crystal	space group	case	functional	remark	result	experiment
hexagonal MgTe(10-10) surface	No. 186	film thickness 12.0 Å	vdW-DF-cx	-	electron affinity 3.50 eV	-
monoclinic Cu4BiAs3S4	No. 6	-	DFT (LDA)	doubtful: it includes the strain energy of another functional's geometry	formation energy -0.21 eV/atom	-
B2 MgAu	Pm-3m	Zn substituting for Au, 1 in 16	DFT-PBE	doubtful	substitution energy 0.93 eV	-
Pt3Au2Ag	Amm2	-	DFT-PBEsol	-	volume 15.9 Å³/atom	-
rhombohedral In6N5As	No. 146	-	DFT-PBE	doubtful: it includes the strain energy of another functional's geometry	formation energy 0.05 eV/atom	-
monoclinic TiIrO4(010) surface	No. 14	film thickness 4.6 Å	PW91	-	theoretical band gap 0.00 eV	-
orthorhombic TiWSi4(010) surface	No. 38	film thickness 10.0 Å	DFT-PBEsol	-	theoretical band gap 0.00 eV	-
tetragonal LiPt6Pd	No. 123	neutral Pt monovacancy (VPt) (next to 4 Pd and 8 Pt), 32-atom simulation cell, with respect to the elemental phases	PET-OMAD-S (machine-learned potential)	-	formation energy 1.44 eV	-
rhombohedral HfZr3TiN5	No. 160	Nb dopant on a Hf site (NbHf), 1 out of 4	DFT-r2SCAN	-	lattice constant a 3.189 Å; lattice constant c 38.93 Å; mean distance from the doped site to its 6 nearest neighbours 2.267 Å; change in volume per atom -0.410 %	-
PdPb2	I4/mcm	Zn substituting for Pd, 1 in 8	DFT-PBE	-	substitution energy 0.53 eV	-
rock-salt LiCl	Fm-3m	(110) surface, 3.6 Å film	SevenNet-l3i5 (machine-learned potential)	-	surface energy 0.22 J/m2	-
Al5Sb2PAs2	Cm	-	BLYP+D3(BJ)	doubtful: it includes the strain energy of another functional's geometry	energy of mixing from Al5P3As2 and Al5Sb3As2 in the Imm2 structure 20.49 meV/atom	-
orthorhombic TiPdSi2	No. 31	-	rSCAN	doubtful: it includes the strain energy of another functional's geometry	formation energy -0.49 eV/atom	-
trigonal CdZn5S3Se3	No. 156	-	MACE-MPA-0+D3(BJ) (machine-learned potential)	-	elastic constant C44 20.22 GPa; Poisson's ratio (Hill average) 0.335	-
orthorhombic Ag3PS4(100) surface	No. 31	film thickness 15.1 Å	DFT-PBEsol	-	theoretical band gap 1.57 eV	bulk Ag3PS4 (Pmn21): band gap 2.43 eV (powder, diffuse reflectance)
tetragonal RuCuAl4	No. 97	-	PET-OMAD-S (machine-learned potential)	without LO-TO splitting	highest zone-center phonon 365 cm-1	-